The neutral V(Cd) defect in orthorhombic CdTiO3 (space group Imma, orthorhombic) (40-site supercell, all Δμ = 0 relative to the elemental phases) was studied in GGA-PBE (remark: doubtful: it includes the strain energy of another functional's geometry), where its ΔEf equals 4.07 eV. Within WC, the neutral Bi(Au) defect in cubic Au2Bi (space group Fd-3m, cubic) (cell size N_atoms = 24) (remark: doubtful) is found to have an electronic DOS in a window of about ±0.4 eV centered on the Fermi energy of 0.367 states/eV per atom. A free-standing 2D crystal of Al3BN4 was studied in rSCAN (remark: doubtful: the cell and its end members may not have kept one structure), where its mixing energy relative to isostructural BN and AlN sheets equals 204.4 meV/atom. Within optB88-vdW, orthorhombic HfTiSi4(010) surface (space group Amm2, orthorhombic) (7.2 Å thick layer) is found to have an electron work function of 4.42 eV. Na3Li3CdBr8 (space group C2/m) was studied in PBE+D3(BJ) (remark: doubtful: it includes the strain energy of another functional's geometry), where its energy relative to the composition-weighted average of Na6CdBr8 and Li6CdBr8 in their Fm-3m forms equals 17.78 meV/atom. Experimentally, Sc2O3 (Ia-3) has a volume of 11.89 Å³/atom (296 K, diffraction). Within GGA-PBEsol, Sc2O3 (space group R-3) is found to have a cell volume per atom of 12.1 Å³ per atom. orthorhombic Co2NiSi6(100) surface (space group Immm, orthorhombic) (3.8 Å thick layer) was studied in GGA-PBE, where its electron work function equals 4.71 eV. The Al(Si) defect (site 2 of 4) in monoclinic Zr3TiSi4 (space group Pm, monoclinic) (on 1 of 16 sublattice sites) was studied in MACE-MPA-0 (machine-learned potential), where its ΔE_sub equals 0.90 eV. Within PET-MAD-S 1.6 (machine-learned potential), orthorhombic Mg3InPt4Zn4 (space group Pmm2, orthorhombic) is found to have a cell volume per atom of 16.3 Å³ per atom. VW2Si6 (space group Fmmm) was studied in WC (remark: doubtful: it includes the strain energy of another functional's geometry), where its formation enthalpy equals -0.45 eV/atom. trigonal CuAlNCl(11-20) surface (space group P3m1, trigonal) (8.1 Å thick layer) was studied in PBE+D3 (remark: doubtful: it includes the strain energy of another functional's geometry), where its surface formation energy equals 1.23 J/m^2. Within PET-OMAD-S (machine-learned potential), monoclinic ScTaGa2Si2(100) surface (space group C2, monoclinic) (4.5 Å thick layer) is found to have a surface formation energy of 1.33 J/m^2. β-MoGe2(001) surface (space group I4/mmm, tetragonal) (8.2 Å thick layer) was studied in GGA-PBEsol, where its electronic DOS in a window of about ±0.2 eV centered on the Fermi energy equals 0.709 states/eV per atom. P substituting for Si (next to 4 Si) in Si3C (space group P-4m2) (under +1.2% of biaxial strain in the (001) plane, 16.7% P) was studied in GGA-PBEsol, where its electronic DOS in a window of about ±0.4 eV centered on the Fermi energy equals 0.231 states/eV per atom. Measurements on Ge (Fd-3m) find a vacancy formation energy of 2 eV (quenching). Within GGA-PBE, the neutral V(Ge) defect in BC8 Ge (32-site supercell, all Δμ = 0 relative to the elemental phases) (remark: doubtful: it includes the strain energy of another functional's geometry) is found to have a ΔEf of 0.48 eV. Within PBE+D3, the Cd(Al) defect in zinc-blende AlN (on 1 of 27 sublattice sites) is found to have a ΔE_sub of 5.95 eV. Within GGA-PBEsol, the neutral V(Ag) defect (site 1 of 2) in tetragonal Ag6InSn (space group P4/mmm, tetragonal) (32-site supercell, all Δμ = 0 relative to the elemental phases) is found to have a ΔEf of 0.60 eV. orthorhombic PtNiSi2(010) surface (space group Pmc21, orthorhombic) (17.4 Å thick layer) was studied in r2SCAN+rVV10, where its electron work function equals 4.77 eV. CsRb3Ga4S8 (space group C2) was studied in r2SCAN0 (remark: doubtful: it includes the strain energy of another functional's geometry), where its energy relative to the composition-weighted average of CsGaS2 and RbGaS2 in their C2/c forms equals 2.231 meV/atom. Within GGA-PBEsol, the Zn(Al) defect (next to 6 Al, 2 Cu and 4 Ni) in monoclinic NiCuAl2 (space group P2/m, monoclinic) (on 1 of 16 sublattice sites) is found to have a ΔE_sub of 0.32 eV. Within GGA-PBEsol, the (100) surface of ScYO3 (space group C2/m) (11.6 Å film) is found to have an E_vac − E_VBM of 5.98 eV. Within GGA-PBEsol, a (111)-cut slab of Pd (approx. thickness 9 Å, Ag instead of the outermost Pd) is found to have a mean NN distance of 2.738 Å, a separation of the outermost nuclei along the surface normal of 6.920 Å and a first-neighbor distance from a substitutional site to the film's host atoms of 2.803 Å. Within SevenNet-l3i5+D3(BJ) (machine-learned potential), monoclinic H16AsP3F4 (space group Cm, monoclinic) is found to have a formation enthalpy of -0.42 eV/atom. Within r²SCAN, the (010) surface of CoNiSi2 (space group Pmc21) (11.6 Å film) (remark: doubtful: it includes the strain energy of another functional's geometry) is found to have a surface formation energy of 3.20 J/m^2. hexagonal MgMn6Al3As3 (space group P-6m2, hexagonal) was studied in GGA-PBE, where its electronic DOS in a window of about ±0.4 eV centered on the Fermi energy equals 0.662 states/eV per atom, its spin polarization near EF equals -8.81 % and its maximum spin magnetic moment on a single atom equals 2.174 Bohr magnetons. tetragonal GaAl4P5 (space group I-4, tetragonal) was studied in SevenNet-0 (machine-learned potential), where its polycrystalline shear modulus in the Voigt-Reuss-Hill approximation equals 30.35 GPa, its polycrystalline Young's modulus (Hill) equals 81.09 GPa, its elastic stiffness coefficient c11 equals 116.9 GPa, its elastic stiffness coefficient c12 equals 61.99 GPa, its elastic stiffness coefficient c13 equals 68.04 GPa and its elastic stiffness coefficient c33 equals 110.7 GPa. A neutral F vacancy in AlF3 (space group Pm-3m) (32-atom cell) was studied in r²SCAN, where its M_tot per cell equals 1 Bohr magnetons and its maximum spin magnetic moment on a single atom equals 0.076 Bohr magnetons. trigonal CdGeN2(11-20) surface (space group P3m1, trigonal) (8.2 Å thick layer) was studied in GGA-PBEsol, where its surface formation energy equals 0.70 J/m^2. Within r²SCAN, the neutral Ga(Al) defect in rhombohedral GaAlN2 (space group R3m, rhombohedral) (cell size N_atoms = 28) is found to have an average displacement of first-nearest-neighbor atoms away from the defect site of 0.051 Å and a displacement d_max of the most displaced host atom of 0.051 Å. Within GGA-PBE, a neutral H interstitial in LaTaO4 (space group Cmc21) (24-atom cell, from the pure elements) (remark: doubtful: it includes the strain energy of another functional's geometry) is found to have a ΔEf of 1.88 eV. Within GGA-PBEsol, hexagonal Mo3TlSe3(0001) surface (space group P63/m, hexagonal) (8.9 Å thick layer) is found to have a mean NN distance of 2.655 Å, a film thickness (nucleus to nucleus) of 6.800 Å and a shortest interatomic distance of 2.504 Å. Within GGA-PBE, cubic CoNiSi(110) surface (space group F-43m, cubic) (9.5 Å thick layer) is found to have a mean NN distance of 2.296 Å, a film thickness (nucleus to nucleus) of 7.710 Å and a shortest interatomic distance of 2.266 Å.